DFT results

[PBEsol] PbZrO2Se in P4/mmm, at 7.5 GPa: calculated band gap = 0.8 eV
[PBE] Cu₂VN₂Br in P-6m2, No. 187: calculated band gap = 0.0 eV
[HSE06@PBE] tetragonal LaOCl in P4/nmm, +4.5% biaxial strain in the (100) plane: calculated band gap = 6.6 eV
[r2SCAN] Mo₂Ru₂CP₃ in P3m1, No. 156, +2.25% isotropic strain within the (0001) plane: calculated band gap = 0.0 eV
[HSEsol] Mo₂Se₂TeS, 2D sheet: calculated band gap = 0.0 eV
[HSEsol] Pb₂ZrHfO₆ in P4mm, No. 99: calculated band gap = 3.2 eV
[HSE06@PBE] Ga₃AlO₆ in Cm, No. 8, under uniaxial strain of +3.6% in the [100] direction: calculated band gap = 4.4 eV [experiment: Al0.5Ga1.5O3 (alloy, monoclinic beta, C2/m): band gap = 5.15 eV (film, XPS energy loss onset)]
[HSE06] Ba₃Si₂ in P4₃2₁2, No. 96: calculated band gap = 0.9 eV
[PBE+D3] Ge₂SSe₃ in C2, No. 5, +1.6% axial strain along [001] at fixed cross-section: calculated band gap = 1.8 eV
[LDA] BiSb3Te6, sheet, +3% biaxial strain in its plane: calculated band gap = 0.4 eV
[GW (G₀W₀@PBE)] InAlN₂ in P3m1, No. 156, under uniaxial strain of +0.75% in the [1-100] direction: calculated band gap = 1.8 eV [experiment: Al0.5In0.5N (alloy, wurtzite, P63mc): optical gap = 2.56 eV (film, sputtered on sapphire, degenerate n-type 10^20-10^21 cm-3, Burstein-Moss shifted)]
[GW (G₀W₀@PBE)] SiO₂ in C222₁, No. 20, under uniaxial strain of +1% in the [001] direction: calculated band gap = 8.8 eV [experiment: unstrained SiO2 (amorphous, fused silica): band gap = 8.9 eV]
[r2SCAN] Ge₂As₂Te₅ in P-3m1, No. 164, -1% isotropic strain within the (0001) plane: calculated band gap = 0.3 eV
[HSE06] InGa₄P₄Sb in R3m, No. 160, under uniaxial strain of +1% in the [0001] direction: calculated band gap = 0.4 eV
[PBEsol] Sn₆MgZnO₈, 2D sheet, +4% in-plane biaxial strain: calculated band gap = 2.3 eV
[vdW-DF-C09] ZrTiPd₂Si₄ in Pm, No. 6: calculated band gap = 0.0 eV
[WC] half-Heusler TiPtGe in F-43m, No. 216, (001) plane strained biaxially by +1.6%, remaining dimensions unchanged: calculated band gap = 0.8 eV
[PBEsol] MgCdZn₂S₄ in P3m1, No. 156, (0001) plane strained biaxially by +2%, remaining dimensions unchanged: calculated band gap = 1.5 eV
[HSE06] KMnI3 in P63/mmc: calculated band gap = 3.7 eV
[LDA] Pt₃Pd₄NiSi₈ in Pm, No. 6, at a pressure of 3 GPa: calculated band gap = 0.0 eV
[HSE06@PBE] SnGeO₄ in I4₁/a, No. 88: calculated band gap = 2.6 eV
[LDA] TiSiN2O in Cc, at 8 GPa: calculated band gap = 2.6 eV
[HSE06@PBE] Ga₂B₂N₃As in Pmm2, No. 25, at a pressure of 3 GPa: calculated band gap = 1.3 eV
[LDA] Sc2CO in R-3m: calculated band gap = 0.0 eV
[HSE06@PBE] AlGa₂P₃ in Imm2, No. 44: calculated band gap = 2.3 eV
[HSE06] In₃O₄ in Fd-3m, No. 227: calculated band gap = 0.0 eV
[PBEsol] Sr3ZrTi2O9 in P-3m1, +1.5% shear strain between [11-20] and [0001]: calculated band gap = 2.2 eV
[HSE06@PBE] GaAl₂P₃ in P3m1, No. 156, at the lattice parameters of GaAl₂As₃: calculated band gap = 2.2 eV
[WC] SiGe in Pmm2: calculated band gap = 0.5 eV [experiment: Si0.5Ge0.5 (alloy, amorphous): optical gap = 1.45 eV (film, hydrogenated a-Si,Ge:H, about 50 at.% Ge, glow discharge, Tauc plot)]
[HSE06@PBE] GeSi₇ in P-43m, No. 215, under uniaxial strain of -2% in the [111] direction: calculated band gap = 0.8 eV
[PBE0] HfTiO4 in I-4m2: calculated band gap = 4.6 eV [experiment: HfTiO4 (orthorhombic, Pbcn): optical gap = 3.42 eV (nanostructure, nanocrystalline sputtered film, allowed indirect transition, optical transmission)]
[RPBE] cubic ScN (remark: doubtful: so small a gap may close between the k-points): calculated band gap = 0.1 eV [experiment: band gap = 0.9 eV]